revTPSS run on ordered In0.5Al1.5O3 (space group No. 146) finished: cell volume per atom = 9.6 Å³ per atom
GW (G0W0 from PBE) run on half-Heusler ScNiBi (space group F-43m), -2.4% biaxial strain in the (001) plane finished: calculated VBM–CBM gap = 0.42 eV
PBEsol run on C36 Laves phase Co2Nb finished: cell volume per atom = 12.2 Å³ per atom; vs experiment: Co2Nb (Fd-3m): volume = 12.95 Å³/atom (diffraction)
PBE+U run on FeO8RbSi3 (space group No. 5) finished: E_f = -2.87 eV/atom
PBEsol run on gamma-CuTi-type AgTi, +1.6% biaxial (110) strain at constant perpendicular cell length finished: N(E) within ~0.2 eV of E_F = 0.485 states/eV per atom, mean carrier speed at the Fermi energy = 3.684 10⁵ m/s, energy relative to the unstrained structure = 6.055 meV/atom, average in-plane stress (tensile positive) = 3.835 GPa
PBE run on diopside (CaMgSi2O6) (space group C2/c), -1.5% uniaxial strain along [010] finished: unit cell dimension a = 9.936 Å, unit-cell edge length b = 8.891 Å, c-axis lattice parameter = 5.344 Å, volumetric mass density = 3.176 g/cm³, average nearest-neighbour interatomic distance = 1.743 Å, minimum distance from Ca to its nearest neighbors = 2.349 Å; vs experiment: CaMgSi2O6 (C2/c): a = 9.747, b = 8.932, c = 5.249 Å (powder XRD, on the paper's own axes); unstrained CaMgSi2O6 (diopside, C2/c): density = 3.3 g/cm³ (approximate value)
HSE06@PBE run on MoSSe3Te2W2, nanosheet, in-plane strain: +1.5%, biaxial finished: calculated lowest direct band-gap energy E_dir = 1.725 eV
PBEsol run on FeHO2 (space group No. 62) finished: magnetization M = 0.25 μB per atom